Computed values

Compound  Symmetry  Case  Theory  Remark  Result  expt.
rock-salt scandium monosulfide  Fm-3m, no. 225  -  r2SCAN meta-GGA  -  density of states within about 0.2 eV of the Fermi energy 0.516 states/eV per atom; Fermi-surface average of vF 7.480 10⁵ m/s; direction-averaged Drude plasma frequency 6.685 eV; orientationally averaged ρλ figure of merit 8.672 10⁻¹⁶ Ω m²  -
D022 titanium trialuminide  I4/mmm, no. 139  -  GGA-PBEsol  -  density of states within about 0.2 eV of the Fermi energy 0.431 states/eV per atom; Fermi-surface average of vF 4.635 10⁵ m/s; Voigt–Reuss–Hill shear modulus 92.12 GPa; VRH Young's modulus 216.7 GPa; second-order elastic constant C11 201.8 GPa; second-order elastic constant C12 90.05 GPa  shear modulus 93 GPa (tI8, polycrystal, average of single-crystal constants), Young's modulus 215 GPa, C11 217.7 GPa (tetragonal, single crystal), C12 57.7 GPa (tetragonal, single crystal)
B2 MgLa  Pm-3m  -1% uniaxial strain along [001]  r2SCAN meta-GGA  -  density of states within about 0.2 eV of the Fermi energy 1.008 states/eV per atom; Fermi-surface average of vF 3.504 10⁵ m/s; direction-averaged Drude plasma frequency 3.591 eV; Drude ħω_p (ab-plane component) 3.630 eV; intraband plasma energy for polarisation parallel to the c axis 3.511 eV; orientationally averaged ρλ figure of merit 15.81 10⁻¹⁶ Ω m²  -
ordered W0.5Mo0.5Ge0.5Si0.5  Pmm2, no. 25  -  DFT-LDA  -  density of states within about 0.2 eV of the Fermi energy 0.353 states/eV per atom; Fermi-surface average of vF 4.249 10⁵ m/s  -
L12 TiPd3  -  keeping the TiZn3 lattice  GGA-PBEsol  doubtful  density of states within about 0.2 eV of the Fermi energy 0.320 states/eV per atom  -
ZrTaC2  P4/mmm, no. 123  -  GGA-PBEsol  -  density of states within about 0.2 eV of the Fermi energy 0.285 states/eV per atom; Fermi-surface average of vF 7.496 10⁵ m/s; Voigt–Reuss–Hill shear modulus 212.2 GPa; VRH Young's modulus 511.4 GPa; second-order elastic constant C11 549.7 GPa; second-order elastic constant C12 198.4 GPa  -
CsCl-type ScAg  -  at 10 GPa  PW91  -  density of states within about 0.2 eV of the Fermi energy 0.809 states/eV per atom; Fermi-surface average of vF 4.549 10⁵ m/s  -
hexagonal magnesium diboride  -  ε_[0001] = -1.6%, uniaxial  GGA-PBEsol  -  density of states within about 0.2 eV of the Fermi energy 0.231 states/eV per atom; Fermi-surface average of vF 8.521 10⁵ m/s; direction-averaged Drude plasma frequency 7.189 eV; Drude ħω_p (ab-plane component) 7.171 eV; intraband plasma energy for polarisation parallel to the c axis 7.223 eV; orientationally averaged ρλ figure of merit 8.889 10⁻¹⁶ Ω m²  MgB2 (P6/mmm): plasma energy 6.3 eV (roughly, along c, from the spectral weight below 1.7 eV, at room temperature, by ellipsometry and reflectivity, on a single crystal); unstrained MgB2 (P6/mmm): plasma energy 6.3 eV (in the basal plane, 295 K, ellipsometry and reflectivity)
TiNb3  P4/mmm, no. 123  keeping the TiW3 lattice  GGA-PBEsol  -  density of states within about 0.2 eV of the Fermi energy 1.546 states/eV per atom; Fermi-surface average of vF 4.209 10⁵ m/s; direction-averaged Drude plasma frequency 8.097 eV; Drude ħω_p (ab-plane component) 8.362 eV; intraband plasma energy for polarisation parallel to the c axis 7.539 eV; orientationally averaged ρλ figure of merit 4.008 10⁻¹⁶ Ω m²  -
RuNbN2  P-3m1, no. 164  keeping the TaNbN2 lattice  GGA-PBE  -  density of states within about 0.2 eV of the Fermi energy 0.792 states/eV per atom  -
HfTiNbN3  I4mm, no. 107  -  PW91  -  density of states within about 0.2 eV of the Fermi energy 0.332 states/eV per atom  -
face-centered cubic iridium  -  (001) biaxial strain, ε = +1.5%  optB86b-vdW  -  density of states within about 0.2 eV of the Fermi energy 0.974 states/eV per atom; Fermi-surface average of vF 7.530 10⁵ m/s; direction-averaged Drude plasma frequency 10.30 eV; Drude ħω_p (ab-plane component) 10.36 eV; intraband plasma energy for polarisation parallel to the c axis 10.18 eV; orientationally averaged ρλ figure of merit 3.759 10⁻¹⁶ Ω m²  Ir (Fm-3m): product of resistivity and mean free path 3.8 10⁻¹⁶ Ω m² (film, 295 K, by Fuchs' model, Fuchs-Sondheimer fit of resistivity against thickness)
TiTa3  Cmmm, no. 65  keeping the TiMo3 lattice  GGA-PBE  -  density of states within about 0.2 eV of the Fermi energy 1.405 states/eV per atom; Fermi-surface average of vF 3.955 10⁵ m/s  -
HfMoN  P3m1  -  DFT-LDA  -  density of states within about 0.2 eV of the Fermi energy 0.296 states/eV per atom; Fermi-surface average of vF 5.964 10⁵ m/s  -
K2WCl6  Fm-3m  -  DFT-LDA  -  density of states within about 0.2 eV of the Fermi energy 0.871 states/eV per atom  -
WSi  Pm-3m, no. 221  keeping the RuSi lattice  GGA-PBEsol  -  density of states within about 0.2 eV of the Fermi energy 0.949 states/eV per atom; Fermi-surface average of vF 5.328 10⁵ m/s  -
ε-titanium hydride  I4/mmm, no. 139  -  GGA-PBE  -  density of states within about 0.2 eV of the Fermi energy 0.486 states/eV per atom  -
RuRhAgCu  F-43m, no. 216  -  GGA-PBEsol  -  density of states within about 0.2 eV of the Fermi energy 1.463 states/eV per atom; Fermi-surface average of vF 2.272 10⁵ m/s; spin polarization near the Fermi level 24.14 %; largest single-site spin moment (m_max) 0.715 μ_B  -
RuCuNb2  P4/mmm, no. 123  -  GGA-PBEsol  -  density of states within about 0.2 eV of the Fermi energy 0.804 states/eV per atom; Fermi-surface average of vF 3.321 10⁵ m/s; Voigt–Reuss–Hill shear modulus 54.15 GPa; VRH Young's modulus 149.6 GPa; second-order elastic constant C11 272.5 GPa; second-order elastic constant C12 172.9 GPa  -
Ag2BC2  I4/mmm, no. 139  -  vdW-DF-C09  -  density of states within about 0.2 eV of the Fermi energy 0.364 states/eV per atom  -
RuMo  R-3m, no. 166  -  DFT-LDA  -  density of states within about 0.2 eV of the Fermi energy 0.984 states/eV per atom; Fermi-surface average of vF 5.816 10⁵ m/s  -
tr3-calcium disilicide  -  ε_[11-20] = -1.2%, uniaxial  r2SCAN meta-GGA  -  density of states within about 0.2 eV of the Fermi energy 0.187 states/eV per atom; Fermi-surface average of vF 4.028 10⁵ m/s; direction-averaged Drude plasma frequency 2.136 eV; orientationally averaged ρλ figure of merit 49.64 10⁻¹⁶ Ω m²; strain energy 1.263 meV per atom; stress along the uniaxial loading direction (positive for tension) -1.546 GPa  -
CaPd2As2  I4/mmm, no. 139  keeping the SrPd2As2 lattice  TPSS  -  density of states within about 0.2 eV of the Fermi energy 0.392 states/eV per atom  -
L11 PtCu  -  -  GGA-PBE  doubtful  density of states within about 0.2 eV of the Fermi energy 0.442 states/eV per atom  -
fcc Ca  Fm-3m  -  DFT-LDA  -  density of states within about 0.2 eV of the Fermi energy 1.303 states/eV per atom; Fermi-surface average of vF 3.434 10⁵ m/s; direction-averaged Drude plasma frequency 3.858 eV; orientationally averaged ρλ figure of merit 11.56 10⁻¹⁶ Ω m²  -
TaNi2  I4/mmm, no. 139  ε_[110] = +2%, uniaxial  rev-vdW-DF2  -  density of states within about 0.2 eV of the Fermi energy 0.448 states/eV per atom; Fermi-surface average of vF 4.144 10⁵ m/s; strain energy 5.313 meV per atom; stress along the uniaxial loading direction (positive for tension) 6.484 GPa  -
NaTl-type LiZn  Fd-3m  +1.8% shear strain between [001] and [110]  r2SCAN meta-GGA  -  density of states within about 0.2 eV of the Fermi energy 0.293 states/eV per atom; Fermi-surface average of vF 10.64 10⁵ m/s; direction-averaged Drude plasma frequency 8.101 eV; orientationally averaged ρλ figure of merit 8.408 10⁻¹⁶ Ω m²; strain energy 0.565 meV per atom; shearing stress (τ) 0.781 GPa  -
Ti2Ga  P63/mmc  -4.5% biaxial strain in the (0001) plane  r2SCAN meta-GGA  -  density of states within about 0.2 eV of the Fermi energy 0.865 states/eV per atom; strain energy 70.97 meV per atom; mean biaxial stress (tension positive) -17.41 GPa  -
ordered Ti0.5Zr0.5Ni  Fm-3m, no. 225  keeping the TiNi2Al lattice  RPBE  -  density of states within about 0.2 eV of the Fermi energy 1.185 states/eV per atom; Fermi-surface average of vF 3.404 10⁵ m/s; largest single-site spin moment (m_max) 0.000 μ_B  -
body-centered cubic rubidium  -  (001) biaxial strain, ε = -0.8%  DFT-LDA  -  density of states within about 0.2 eV of the Fermi energy 0.892 states/eV per atom; Fermi-surface average of vF 7.046 10⁵ m/s  -
ZrAg2Zn  Fm-3m, no. 225  keeping the ZrCu2Zn lattice  GGA-PBEsol  -  density of states within about 0.2 eV of the Fermi energy 0.293 states/eV per atom; Fermi-surface average of vF 6.345 10⁵ m/s  -
TiMo3  P2/m, no. 10  keeping the WMo3 lattice  DFT-LDA  -  density of states within about 0.2 eV of the Fermi energy 0.802 states/eV per atom; Fermi-surface average of vF 4.600 10⁵ m/s  -